Computed values

Task: estimate the GGA-PBEsol result for SiSn [P63mc] (at 2 GPa).
Answer: ΔV/V -2.950 %

Task: estimate the LDA result for IrPt [Cmmm, No. 65].
Answer: D(E) averaged from about 0.2 eV below to about 0.2 eV above EF 1.226 states/eV per atom and mean carrier speed at the Fermi energy 5.555 10⁵ m/s

Task: estimate the SevenNet-0 (machine-learned potential) result for TiTaCSi [R3m, No. 160].
Answer: bulk modulus B 184 GPa

Task: estimate the HSE03 result for an atomically thin sheet of HfZrP2ICl.
Answer: calculated bandgap energy 1.6 eV

Task: estimate the r²SCAN result for NbW3O8 [C222, No. 21].
Answer: calculated bandgap energy 0.0 eV

Task: estimate the GGA-PBE result for SnSi3O8 [R3m, No. 160].
Answer: average electron effective mass 0.77 m_e

Task: estimate the GGA-PBEsol result for RuNi3Ge3Si [Pm] (-2.4% biaxial strain in the (001) plane).
Answer: D(E) averaged from about 0.2 eV below to about 0.2 eV above EF 0.248 states/eV per atom, strain energy 14.12 meV/atom and mean in-plane stress (negative in compression) -7.127 GPa

Q: What does PET-OMAD-S (machine-learned potential) give for TiN (+2.25% biaxial strain in the (001) plane)?
A: The cell volume per atom is 10 Å³ per atom.
In experiments on unstrained TiN (Fm-3m), the volume is 9.51 Å³/atom (diffraction).

Task: estimate the GGA-PBE result for Ba2TiRuO6 [Fm-3m] (+4.5% shear strain between [110] and [001]).
Answer: D(E) averaged from about 0.2 eV below to about 0.2 eV above EF 0.246 states/eV per atom, spin polarization around the Fermi energy -85.04 %, maximum spin magnetic moment on a single atom 1.346 μ_B, strain energy 8.200 meV/atom and shearing stress 4.464 GPa

Task: estimate the Tersoff (force field) result for Ge3Si5 [Cm] (at 6 GPa).
Answer: cell volume per atom 20 Å³ per atom

Q: What does GGA-PBE give for Ir2Co3 [Immm, No. 71]?
A: The a-axis length is 2.647 Å, the b is 3.649 Å, the lattice parameter c is 12.93 Å, the theoretical density is 14.92 g/cm^3, the mean nearest-neighbour distance is 2.471 Å and the minimum first-shell coordination distance d_min of Co is 2.386 Å.

Task: estimate the LDA result for L12 Pt3Ni [Pm-3m, No. 221].
Answer: elastic stiffness coefficient c44 125.4 GPa, maximum spin magnetic moment on a single atom 0.478 μ_B, Poisson's ratio (Voigt–Reuss–Hill average) 0.345, polycrystalline longitudinal elastic wave velocity vl 4.681 km/s, transverse acoustic velocity vT in polycrystalline form 2.279 km/s and Debye temperature ΘD from the average sound velocity 318.1 K

Task: estimate the PBE+U result for MnVO3 [P21/c].
Answer: net magnetization 0.0 μB per atom

Task: estimate the GW (G0W0 from PBE) result for Ge2SSe [Pmn2_1, No. 31] (+1.6% biaxial strain in the (010) plane).
Answer: calculated bandgap energy 1.5 eV
Measurements on unstrained Ge2SSe (alloy, Pnma) find a band gap of 1.38 eV (polarised absorption and photoreflectance).

Q: What does r2SCAN+rVV10 give for alpha-cristobalite SiO2 (at 1.5 GPa)?
A: The cell volume per atom is 13 Å³ per atom.
In experiments on SiO2 (P41212) at ambient pressure, the volume is 14.36 Å³/atom (301 K, diffraction).

Q: What does MACE-MPA-0 (machine-learned potential) give for Zn6GaAl3O12 [Cm, No. 8] (remark: without LO-TO splitting)?
A: The maximum zone-center phonon frequency (no LO-TO splitting) is 741 cm^-1.

Task: estimate the GGA-PBEsol result for B2 AlPt.
Answer: cell volume per atom 14 Å³ per atom

Task: estimate the optB86b-vdW result for Al3Ga3WO12 [R3, No. 146].
Answer: cell volume per atom 10 Å³ per atom

Q: What does PW91 give for SrCaCu2O4 [P4/mmm, No. 123] (+1% biaxial strain in the (001) plane)?
A: The D(E) averaged from about 0.2 eV below to about 0.2 eV above EF is 0.185 states/eV per atom.

Q: What does SevenNet-0 (machine-learned potential) give for GeZrSi2O8 [I-4m2, No. 119] (remark: without LO-TO splitting)?
A: The maximum zone-center phonon frequency (no LO-TO splitting) is 1022 cm^-1.

Task: estimate the GGA-PBEsol result for ZrAs [Fm-3m, No. 225] (+1% biaxial strain in the (001) plane) (remark: doubtful).
Answer: strain energy 3.874 meV/atom

Task: estimate the revPBE result for K3CrF7 [P4/mbm, No. 127].
Answer: net magnetization 0.2 μB per atom

Task: estimate the r2SCAN+rVV10 result for NbTi2Se6 [C2/m, No. 12].
Answer: D(E) averaged from about 0.2 eV below to about 0.2 eV above EF 0.410 states/eV per atom

Q: What does r2SCAN+D3(BJ) give for ReSSe [P-3m1, No. 164]?
A: The D(E) averaged from about 0.2 eV below to about 0.2 eV above EF is 0.738 states/eV per atom.

Q: What does rVV10 give for W2Re2SSe7 [Pm, No. 6] (+1.2% uniaxial strain along [100])?
A: The D(E) averaged from about 0.4 eV below to about 0.4 eV above EF is 0.389 states/eV per atom, the strain energy is 1.018 meV/atom and the σ_uniaxial (tensile > 0) is 1.403 GPa.

Q: What does r2SCAN+D3(BJ) give for ZrSe2 [P6_3/mmc, No. 194]?
A: The cell volume per atom is 26 Å³ per atom.

Q: What does GGA-PBEsol give for glaserite-type K3NaSe2O8 [P-3m1] (+3% uniaxial strain along [1-100]) (remark: doubtful: two programs disagree under PBEsol)?
A: The reciprocal of the direction-averaged inverse hole effective mass is 4.837 m_e.

Q: What does GGA-PBE give for BaCd2Sb2 [P-3m1, No. 164]?
A: The elastic stiffness coefficient c44 is 11.56 GPa, the Poisson's ratio (Voigt–Reuss–Hill average) is 0.300, the polycrystalline longitudinal elastic wave velocity vl is 3.111 km/s, the transverse acoustic velocity vT in polycrystalline form is 1.664 km/s and the Debye temperature ΘD from the average sound velocity is 171.6 K.

Q: What does PET-OMat-S (machine-learned potential) give for CoPtNi2 [C2/m, No. 12]?
A: The heat of formation is 0.0 eV atom⁻¹.

Task: estimate the GGA-PBEsol result for ZrSiS [P4/nmm, No. 129] (+1.6% biaxial strain in the (110) plane, other dimensions held).
Answer: softest optical mode frequency at q = 0 (negative if unstable) 128.7 cm^-1

Task: estimate the GGA-PBEsol result for an atomically thin sheet of BiSb3Te6.
Answer: electron affinity χ 4.3 eV

Task: estimate the GGA-PBEsol result for MgHg2ZnTe4 [Pmm2, No. 25].
Answer: cell volume per atom 33 Å³ per atom